First-principles data

* In₁₁GaAl₆As₁₈ (No. 1): HSE06 hybrid DFT computed widest gap near the Fermi level 1.073 eV, computed gap between filled and empty levels 1.073 eV
* (101) MgZrN₂ surface (No. 141), 12.0 Å thick film: r²SCAN+SOC electron affinity 2.8 eV
* (010) CdZn₃S₃Te surface (No. 8), 5.9 Å thick film: HSE12s computed smallest direct gap 3.095 eV
* CsUTiTe5 (Pmma): r2SCAN meta-GGA net magnetic moment 0.3 μB per atom
* (001) HfTa₅Mo₆ surface (No. 71), 6.8 Å thick film: PET-MAD-S 1.6 (machine-learned potential) surface energy 3.0 J/m²
* Zr6FeAs2 (P-62m), P substituting for As, 1 in 6: PBEsol+DMFT largest lasting moment of a d shell in the paramagnet 0.327 μB, largest instantaneous moment of a d shell 1.786 μB
* (010) rhodium(III) sulfide surface (No. 60), 11.9 Å thick film: HSE06 hybrid DFT computed band gap 0.7 eV [observed: bulk Rh2S3 (Pbcn): band gap = 0.8 eV (300 K, thermal activation)]
* Cd₇S₅Se₂ (No. 119), substitutional Br impurity at the Se site, sublattice concentration 1/4: HSE06 hybrid DFT computed widest gap near the Fermi level 1.368 eV, computed gap between filled and empty levels 0.000 eV
* Sc2ZrAl5 (I4/mmm), (100) surface, 6.1 Å film: mBEEF (remark: doubtful: it includes the strain energy of another functional's geometry) surface energy 1.4 J/m²
* Nb₆Si₅ (No. 15), neutral Nb vacancy defect (5-fold site), supercell size: 44 atoms: BEEF-vdW density of states within about 0.4 eV of the Fermi level 0.543 states/eV per atom
* In₂PBi (No. 122), substitutional Sn impurity at the Bi site, sublattice concentration 1/8: r2SCAN meta-GGA substitution energy 0.7 eV
* Al₂BP₃, (100)-oriented film, ~7 Å thick, indexed on the ordered crystal's axes, outermost P replaced by As: DFT (PBEsol) ionization potential 5.3 eV
* (010) Ba₆PtS₅ surface (No. 12), 13.4 Å thick film: r2SCAN meta-GGA surface energy 0.7 J/m²
* BaAg2SnS2Se2 (C2), (100) surface, 12.3 Å film: vdW-DF-C09 (remark: doubtful: it includes the strain energy of another functional's geometry) surface energy 0.5 J/m²
* Zr2Ni3CuGa2 (P3m1), (11-20) surface, 6.1 Å film: DFT (PBEsol) density of states within about 0.2 eV of the Fermi level 0.894 states/eV per atom
* Fe₆Cr₂MoMn₃ (No. 71): GAM (remark: doubtful) density of states within about 0.4 eV of the Fermi level 0.983 states/eV per atom, spin polarisation near the Fermi level 10.35 %, largest spin moment on one atom 2.769 μB